{"compound": "TiSiO4", "space_group": "Pmn2_1, #31", "method": "GGA-PBE", "energy of formation [eV/atom]": -2.78}
{"compound": "strontium lead niobium sulfide (Sr3Pb3Nb4S16)", "space_group": "C2/m, #12", "method": "r2SCAN+rVV10", "remark": "doubtful: it includes the strain energy of another functional's geometry", "energy of formation [eV/atom]": -1.23}
{"compound": "Zn7S5Se2", "space_group": "I-4m2, #119", "method": "r²SCAN", "remark": "doubtful: it includes the strain energy of another functional's geometry", "energy of formation [eV/atom]": -0.93}
{"compound": "Fe-Co-Pt-Cu compound Fe2CoPt2Cu3", "space_group": "Pmm2, #25", "method": "GGA-PBEsol", "energy of formation [eV/atom]": -0.03}
{"compound": "GeInSb3S7", "space_group": "P3m1, #156", "method": "optB86b-vdW", "remark": "doubtful: it includes the strain energy of another functional's geometry", "energy of formation [eV/atom]": -0.43}
{"compound": "Cd2HgZn3Te6", "space_group": "P3m1", "system": "P3m1 order with 30% unlike pairs", "method": "PBE+D3(BJ)", "remark": "doubtful: it includes the strain energy of another functional's geometry", "energy of formation [eV/atom]": -0.29}
{"compound": "In2AlSb3", "space_group": "C222", "method": "LDA", "remark": "doubtful: it includes the strain energy of another functional's geometry", "energy of formation [eV/atom]": -0.11}
{"compound": "lead mercury telluride (Pb2HgTe3)", "space_group": "Imm2, #44", "method": "PET-OMat-S (machine-learned potential)", "energy of formation [eV/atom]": -0.26}
{"compound": "tetragonal BaCu2S2", "method": "AM05", "energy of formation [eV/atom]": -0.91}
{"compound": "hafnium tin oxide (Hf3SnO8)", "space_group": "P-4m2, #115", "method": "r²SCAN", "remark": "doubtful: it includes the strain energy of another functional's geometry", "energy of formation [eV/atom]": -3.33}
{"compound": "Mo4S5SeTe2", "space_group": "Cm, #8", "method": "rev-vdW-DF2", "energy of formation [eV/atom]": -0.76}
{"compound": "NaTl-type LiGa", "method": "GGA-PBEsol", "energy of formation [eV/atom]": -0.34, "experiment": "formation enthalpy = -69 kJ/mol (by direct reaction calorimetry)"}